When ordered InAs0.4Sb0.6 (space group R-3m) is calculated with PET-OMAD-S (machine-learned potential), the isotropic shear modulus μ (Hill approximation) is 18.65 GPa, the Young's modulus (Voigt–Reuss–Hill average) is 50.38 GPa, the elastic modulus C11 is 85.12 GPa, the elastic modulus C12 is 35.00 GPa, the elastic modulus C13 is 47.82 GPa and the elastic modulus C33 is 73.98 GPa.

When PbCd3SSe3 (space group P3m1) is calculated with DFT-PBEsol, the E_f is -0.5 eV/atom.

When AuMnZrS4 (space group Imma) is calculated with mBEEF, the total magnetic moment per atom is 0.6 μB per atom.

When Nb2WS2Se4 (space group P3m1) is calculated with r²SCAN+D3(BJ), the E_f is -0.9 eV/atom.

We ran HISS on α-molybdenum diboride (space group P6/mmm) (-1% uniaxial deformation along [1-100]) and found that its volume is 8 A^3/atom. Measurements on unstrained MoB2 (P6/mmm) find a volume of 8.27 Å³/atom (diffraction).

We ran MVS on NbSe2 (niobium(IV) selenide) (space group P6_3/mmc) (+3% uniaxial deformation along [1-100]) and found that its D(E) averaged from about 0.4 eV below to about 0.4 eV above EF is 0.611 states/eV per atom.

When WCo3Si5 (space group I-4m2) is calculated with DFT-PBEsol, the D(E) averaged from about 0.2 eV below to about 0.2 eV above EF is 0.279 states/eV per atom, the isotropic shear modulus μ (Hill approximation) is 89.42 GPa, the Young's modulus (Voigt–Reuss–Hill average) is 234.3 GPa, the elastic modulus C11 is 343.0 GPa, the elastic modulus C12 is 124.7 GPa and the elastic modulus C13 is 154.0 GPa.

We ran SevenNet-0 (machine-learned potential) on Ni2AgIn4 (space group R-3m) and found that its volume is 20 A^3/atom.